Simulation summary

MgPtI6 in P312 / HSE06 / computed energy band gap: 1.73 eV
PbPdTe in P2₁3, cubic / r²SCAN / computed energy band gap: 0.00 eV
RbBiCl2F2 in P21/m / HSE06 / computed energy band gap: 4.99 eV
K₂BaPb in P6₃/mmc, hexagonal / r2SCAN+rVV10 / computed energy band gap: 0.00 eV
tetragonal Ag₂HgI₄ / DD-r2SCANH with spin-orbit coupling / computed energy band gap: 2.43 eV; vs measured: Ag2HgI4 (I-4): band gap 2.45 eV (nanostructure, diffuse reflectance)
In₃AsSe₃ in P3m1, trigonal / HSE06+D3 / computed energy band gap: 0.96 eV
B1 ScS / r²SCAN / computed energy band gap: 0.00 eV; vs measured: band gap 0 eV (a metal, no gap)
cubic ZrO2 in Fm-3m / r²SCAN / computed energy band gap: 3.88 eV; vs measured: band gap 5.8 eV (cubic fluorite, indirect)
MgMnGe in P4/nmm, tetragonal / HSE06 / computed energy band gap: 0.00 eV
NbSeBr in P6₃mc, hexagonal / HSE06 / computed energy band gap: 1.25 eV
BaHfS₃ in P6₃mc, hexagonal / r²SCAN / computed energy band gap: 0.49 eV
SrNd₃ON₃ in P4/mmm, tetragonal / HSE06 (remark: 4f levels left out) / computed energy band gap: 0.77 eV